crystal & symmetry & system & theory & remark & result & expt. \\
\hline
MgZnMo2As4 & P-3m1 & - & TASK & - & density of electronic states g(E) within roughly 0.2 eV on either side of the Fermi level 0.161 states/eV per atom & - \\
sodium rhodium selenide (NaRhSe$_2$) & R$\bar{3}$m, rhombohedral & - & r²SCAN & - & computed bandgap 0.9 eV & - \\
Au-Sn compound Au$_3$Sn & Fm$\bar{3}$m, cubic & - & BEEF-vdW & - & density of electronic states g(E) within roughly 0.2 eV on either side of the Fermi level 0.210 states/eV per atom; C$_{11}$ 75.92 GPa; C$_{12}$ 84.51 GPa; C$_{44}$ 16.38 GPa & - \\
Pd$_8$SeS & P$\bar{4}$, tetragonal & - & SevenNet-l3i5 (machine-learned potential) & - & average volume per atom 16 Å3/atom & - \\
uranium silver silicide (UAg$_2$Si$_2$) & P4/nmm, tetragonal & - & mBEEF & doubtful: it includes the strain energy of another functional's geometry & E$_{form}$ 0.2 eV per atom & - \\
TaP & Cmcm & +2% biaxial strain in the (001) plane, other dimensions held & LDA & - & computed bandgap 0.0 eV & unstrained TaP (I41md): band gap = 0 eV (metallic, no gap) \\
Ta-V compound Ta$_4$V$_5$ & P$\bar{3}$m1, trigonal & on the lattice of Ta4Nb5 & GGA-PBEsol & - & density of electronic states g(E) within roughly 0.2 eV on either side of the Fermi level 1.967 states/eV per atom; maximum site-projected spin moment 0.283 μB & - \\
C5H10F6N2O4Se2 & P21/c & - & rVV10 & without LO-TO splitting & highest optical phonon frequency at Γ 3187 cm^-1 & - \\
zirconium aluminum nitride (Zr$_3$AlN) & Cmcm, orthorhombic & +0.8% biaxial strain in the (010) plane & r²SCAN & - & computed bandgap 0.0 eV & - \\
C18H8N4S2 & C2/m & at 1 GPa & r2SCAN+rVV10 & - & computed bandgap 0.6 eV & - \\
TaZrAl4 & F-43m & - & LDA & - & reflectance at 589 nm 53.46 %; refractive index n (λ = 589 nm) 4.035; imaginary refractive index (589 nm) 3.054; refractive index n (λ = 193 nm) 1.293; imaginary refractive index (193 nm) 2.708 & - \\
palladium germanide (Pd$_2$Ge$_3$) & P6$_3$/mmc, hexagonal & - & HSE & - & density of electronic states g(E) within roughly 0.2 eV on either side of the Fermi level 0.283 states/eV per atom & - \\
SrGe$_3$Te$_4$ & Pm, monoclinic & - & r²SCAN & - & E$_{form}$ -0.5 eV per atom & - \\
C$_5$H$_8$NO$_3$PS & P2$_1$/c, monoclinic & at 3 GPa & rVV10 & doubtful & electron effective mass 6.30 m_e & - \\
CoNiRu6 & Cmmm & - & HSE & - & computed bandgap 0.0 eV & - \\
Ti-Mo-Cu compound Ti$_5$MoCu$_4$ & P4/mmm, tetragonal & - & MACE-MPA-0 (machine-learned potential) & - & average volume per atom 15 Å3/atom & - \\